{"compound": "TiWCN", "space_group": "P3", "method": "PET-OMat-S (machine-learned potential)", "remark": "without LO-TO splitting", "top zone-centre optical mode [cm⁻¹]": 751}
{"compound": "ordered Ge₀.₅Si₀.₅O₂", "space_group": "Cmmm, #65", "method": "SevenNet-l3i5 (machine-learned potential)", "remark": "without LO-TO splitting", "top zone-centre optical mode [cm⁻¹]": 851}
{"compound": "SnAgSc₂", "space_group": "F4̄3m, #216", "method": "MACE-MPA-0 (machine-learned potential)", "remark": "without LO-TO splitting", "top zone-centre optical mode [cm⁻¹]": 161}
{"compound": "aluminium oxide", "space_group": "R3m, #160", "system": "+2.4% strain along [0001], no Poisson relaxation", "method": "DFT-PBE", "remark": "without LO-TO splitting", "top zone-centre optical mode [cm⁻¹]": 823, "observed": "unstrained Al2O3 (corundum, R-3c): highest zone-centre phonon = 751 cm⁻¹ (ceramic, Raman backscattering)"}
{"compound": "magnesium germanium nitride", "space_group": "R3m, #160", "system": "(0001)-plane biaxial strain: +1.5%", "method": "PET-OMat-S (machine-learned potential)", "remark": "without LO-TO splitting", "top zone-centre optical mode [cm⁻¹]": 772}
{"compound": "Zr₂Mg₃O₇", "space_group": "Cmc2₁, #36", "method": "rigid-ion Morse (force field)", "remark": "without LO-TO splitting", "top zone-centre optical mode [cm⁻¹]": 867}
{"compound": "ordered Ba₀.₅Ca₀.₅SnO₃", "space_group": "P4/mmm, #123", "method": "rigid-ion Morse (force field)", "remark": "without LO-TO splitting", "top zone-centre optical mode [cm⁻¹]": 790}
{"compound": "cubic aluminium antimonide", "system": "+1.6% strain along [110], no Poisson relaxation", "method": "PBE+D3(BJ)", "remark": "without LO-TO splitting", "top zone-centre optical mode [cm⁻¹]": 313, "observed": "unstrained AlSb (F-43m): highest zone-centre phonon = 319 cm⁻¹ (infrared reststrahlen reflectivity)"}
{"compound": "AlB₃N₃As", "space_group": "Pmm2, #25", "method": "PBE+D3(BJ)", "remark": "without LO-TO splitting", "top zone-centre optical mode [cm⁻¹]": 1327}
{"compound": "TaLu₂PO₈", "space_group": "Cm, #8", "method": "SevenNet-l3i5 (machine-learned potential)", "remark": "without LO-TO splitting", "top zone-centre optical mode [cm⁻¹]": 931}
{"compound": "ordered Mg₀.₂₅Cd₀.₂₅Zn₀.₅S", "space_group": "P3m1, #156", "system": "(0001)-plane biaxial strain: +1%", "method": "DFT-PBEsol", "remark": "without LO-TO splitting", "top zone-centre optical mode [cm⁻¹]": 372}
{"compound": "zinc blende cadmium(II) sulfide", "space_group": "F4̄3m, #216", "system": "ε_[111] = +1%, uniaxial", "method": "SevenNet-l3i5 (machine-learned potential)", "remark": "without LO-TO splitting", "top zone-centre optical mode [cm⁻¹]": 214, "observed": "CdS (F-43m): highest zone-centre phonon = 246 cm⁻¹ (film, 4.1 nm, 100 K, in situ resonant Raman)"}